CsBi₃Se₅ [Pnma] was studied in B3LYP, where its a-axis length equals 23.558 Å, its unit cell dimension b equals 4.278 Å and its cell parameter along the c axis equals 12.772 Å. Experiment gives it a = 22.74, b = 4.171, c = 12.472 Å (293 K, diffraction, on the paper's own axes). Within vdW-DF3-opt2, Rb₂CO₃ [P2₁/c] is found to have a cell volume per atom of 17.4 Å3/atom. As measured, it has a volume of 17.98 Å³/atom (diffraction). La4Cu6MnS10 [P-1] was studied in revTPSS, where its cell volume per atom equals 18.9 Å3/atom. As measured, it has a volume of 19.36 Å³/atom (diffraction). Within optB88-vdW, dhcp La is found to have an elastic modulus C33 of 57.0 GPa, an elastic modulus C44 of 14.7 GPa and an elastic modulus C66 of 15.9 GPa. CeSn₃ [Pm3̄m] was studied in r2SCAN+D4 (remark: in its own antiferromagnetic order), where its magnetic moment equals 0.00 Bohr magnetons per atom. Within PBE+D3, red bronze KMo3O9 [C2/m] is found to have a heat of formation of -2.00 eV/atom. Cu₃CdTi₄O₁₂ [Im3̄] was studied in revPBE, where its calculated electronic band gap equals 0.54 eV. Within r2SCANh, Sr₂Si₅N₈ [Pmn2₁] is found to have a calculated electronic band gap of 4.45 eV. In experiments on it, the optical gap is 4.4 eV (approximate, reflection spectrum). defect chalcopyrite CdGa₂S₄ was studied in PBE, where its a-axis length equals 5.640 Å and its cell parameter along the c axis equals 10.375 Å. In experiments on it, a = 5.577, c = 10.08 Å (thiogallate). CsVO₃ [Pbcm] was studied in PBEsol, where its heat of formation equals -2.40 eV/atom. Within HSE06+D3, FeSiO3 [Pbca] (remark: D3 may have made this false) is found to have a heat of formation of -2.46 eV/atom. As measured, FeSiO3 (Pbca) has a formation enthalpy of -2390.4 kJ/mol for Fe2Si2O6 (ferrosilite, 298 K). delta-CsPbI₃ was studied in HSE06, where its heat of formation equals -1.15 eV/atom. Experiment gives it a formation enthalpy of -538.9 kJ/mol (solution calorimetry in DMSO). Within HSEsol, Pr3Ga3Ge2O10S3 [P-62c] (remark: 4f levels left out) is found to have a calculated electronic band gap of 4.58 eV. NaBrO3 [P213] was studied in AM05, where its modulus of elasticity in shear (isotropic) equals 15.1 GPa, its orientation-averaged Young's modulus equals 37.3 GPa, its isotropic Poisson ratio ν equals 0.234, its elastic modulus C11 equals 45.3 GPa, its elastic modulus C12 equals 12.5 GPa and its elastic modulus C13 equals 12.5 GPa. Measurements on NaBrO3 (P213) find a shear modulus of 16.68 GPa (cubic, single crystal, 298 K, Hill average of single-crystal constants, adiabatic, ultrasonic pulse), a Poisson's ratio of 0.263 (cubic, single crystal, 300 K, Hill average of single-crystal constants, adiabatic, ultrasonic pulse), a C11 of 54.5 GPa (cubic, single crystal, 298 K) and a C12 of 17 GPa (single crystal, 298 K, ultrasonic). Within BLYP, zinc blende CuI is found to have a transverse optical phonon frequency at the Γ point of 96.5 cm-1. As measured, it has a zone-centre TO phonon of 16.5 meV. Within PBE, Ce₃Ga₃Ge₂O₁₀S₃ [P6̄2c] is found to have a cell volume per atom of 16.0 Å3/atom. LaIr₃ [R3̄m] was studied in r2SCAN+D4, where its magnetic moment equals 0.00 Bohr magnetons per atom. B2 TlCl was studied in r2SCAN+rVV10, where its highest vibrational frequency at Γ including longitudinal-transverse optical splitting equals 170 cm-1 and its zone-centre longitudinal optic mode frequency equals 170 cm-1. Measurements on TlCl (Pm-3m) find a zone-centre LO phonon of 158 cm⁻¹ (infrared reflectivity oscillator fit). Within PBE, monoclinic Ba₂TiO₄ is found to have an a-axis length of 6.211 Å, a cell parameter along the c axis of 11.959 Å and a beta of 117.46 °. Within revTPSS, skutterudite CoAs3 [Im-3] is found to have an elastic modulus C33 of 266 GPa, an elastic modulus C44 of 82.1 GPa and an elastic modulus C66 of 82.1 GPa. Within PBEsol+U, cubic spinel CdCr₂O₄ (remark: on the crystal relaxed again in that) is found to have a high-frequency dielectric constant ε_∞ of 5.37. In experiments on CdCr2O4 (Fd-3m), the electronic permittivity is 4.6 (cubic spinel, single crystal, infrared reflectivity fit). beta-PbO₂ [P4₂/mnm] was studied in r²SCAN, where its cell volume per atom equals 14.1 Å3/atom. As measured, it has a volume of 13.88 Å³/atom (diffraction). CdCr₂Se₄ spinel was studied in MS2, where its longitudinal elastic wave velocity equals 4.46 km s⁻¹, its transverse acoustic velocity equals 2.25 km s⁻¹ and its Debye temp. equals 264 K. Experiment gives it a Debye temperature of 360 K (spinel, 90 K). L21 Co₂MnSi was studied in MS2, where its heat of formation equals -0.47 eV/atom. Measurements on it find a formation enthalpy of -169.6 kJ/mol (powder, 298 K, high-temperature direct synthesis calorimetry).